Calculated properties

crystal & space group & system & lab value & method & remark & top optical phonon [cm⁻¹] \\
\hline
zinc-blende CdTe & F-43m & +2% biaxial strain in the (111) plane, other dimensions held & unstrained CdTe (F-43m): highest zone-centre phonon = 141 cm⁻¹ (Raman scattering) & CHGNet 0.3.0+D3(BJ) (machine-learned potential) & without LO-TO splitting & 107 \\
PbCu2O2 & I41/amd & - & - & SevenNet-l3i5 (machine-learned potential) & without LO-TO splitting & 591 \\
rutile HfO₂ & - & under biaxial strain of +3% in the (001) plane, other dimensions fixed & unstrained HfO2 (monoclinic, P21/c): highest zone-centre phonon = 774 cm⁻¹ (highest Raman-active mode, Raman spectroscopy) & GGA-PBE & without LO-TO splitting & 702 \\
rock-salt TiN & Fm-3m & - & - & DFT-LDA & without LO-TO splitting & 553 \\
GaScYN₃ & Imm2, orthorhombic & - & - & GGA-PBEsol & without LO-TO splitting & 579 \\
TiGeO₄ & F4̄3m, cubic & at 6 GPa & - & MACE-MPA-0+D3(BJ) (machine-learned potential) & without LO-TO splitting & 1040 \\
α-Ti & - & shear strain of +5.4% between the [0001] and [11̄00] directions & - & GGA-PBE & doubtful: differences from other cells or methods may come from unequal k-meshes, smearings or other settings; without LO-TO splitting & 188 \\
PdCoFe₂ & P6̄m2, hexagonal & - & - & EAM (force field) & without LO-TO splitting & 279 \\
Zn₆S₅Te & Cm, monoclinic & - & - & PET-OMAD-S (machine-learned potential) & without LO-TO splitting & 334 \\
Si2GeSn & P3m1 & -2% biaxial strain in the (0001) plane & - & GFN1-xTB (tight binding) & without LO-TO splitting & 379 \\
ordered In₀.₂₅Ga₀.₇₅P₀.₅Sb₀.₅ & R3m, rhombohedral & - & - & PET-MAD-S 1.6 (machine-learned potential) & without LO-TO splitting & 349 \\
CdZn₂Ca₃S₃Se₃ & P31m, trigonal & - & - & PET-OMAD-S (machine-learned potential) & without LO-TO splitting & 313 \\
fluorite-type Sn₂Pt & Fm3̄m, cubic & - & - & GGA-PBEsol & without LO-TO splitting & 144 \\
NiSiAs & F4̄3m, cubic & - & - & MACE-MPA-0 (machine-learned potential) & without LO-TO splitting & 221 \\
WMoO6 & P4cc & -1.5% biaxial strain in the (100) plane & - & r²SCAN & without LO-TO splitting & 1062 \\
ordered Mg₀.₅Zn₀.₅O & C2/m, monoclinic & +3% [010] uniaxial strain, lateral dimensions fixed & - & GGA-PBEsol & without LO-TO splitting & 548 \\
Mg3Sb2 & P-3m1 & -3% biaxial strain in the (10-10) plane & - & SevenNet-0+D3(BJ) (machine-learned potential) & without LO-TO splitting & 232 \\
NbBiK₂O₆ & Fm3̄m, cubic & - & - & GGA-PBEsol & without LO-TO splitting & 801 \\
diamond-cubic Ge & Fd-3m & - & highest zone-centre phonon = 300.7 cm⁻¹ (diamond, single crystal, 298 K, Raman scattering) & GFN1-xTB (tight binding) & without LO-TO splitting & 227 \\
ZrS & P4/nmm, tetragonal & - & - & GGA-PBE & without LO-TO splitting & 288 \\
L10 NiZn & P4/mmm & +2% biaxial strain in the (001) plane & - & GGA-PBE & without LO-TO splitting & 244 \\
WN2 & P-6m2 & +2% uniaxial strain along [1-100], other dimensions held & - & GGA-PBEsol & without LO-TO splitting & 1062 \\
GaScO₃ & R3c, rhombohedral & - & - & GGA-PBEsol & without LO-TO splitting & 642 \\
CdSnSSe & R3m, rhombohedral & - & - & DFT-LDA & without LO-TO splitting & 195 \\